Simulation summary

At the r²SCAN+rVV10 level, monoclinic pentasodium triphosphate (space group C2/c) shows a cell volume per atom of 12.6 Å³/atom. In experiments on it, the volume is 13.08 Å³/atom (diffraction). According to r²SCAN, orthorhombic lithium cadmium vanadate (space group Cmcm) has a G of 38 GPa and a Young's modulus of 101 GPa. At the r²SCAN level, trigonal Co4 Fe3 Ge2 (space group P-3m1) (elements: metals) shows a lowest E_f (antisite pair) of -0.13 eV. At the optB86b-vdW level, tetragonal As1 Hg1 Li1 O4 (space group I-4) shows a cell volume per atom of 14.8 Å³/atom. According to r²SCAN, the (11-1) surface of LiNdO2 (space group P21/c) has a γ_surf of 0.93 J/m^2. At the r²SCAN+D4 level, rhombohedral Se2 Te1 (space group R-3m) shows a barrier height for layer gliding of 2.19 meV Å⁻² and an interlayer sliding barrier (at the harder gap if there are two) of 2.19 meV Å⁻². At the HSE06 level, GaSb2Te2Cl4 (space group P-1) shows a theoretical minimum direct energy gap of 1.38 eV. At the r²SCAN level, monoclinic Cu5 La2 Pd1 (space group P2_1/m) shows a B_0 of 88 GPa.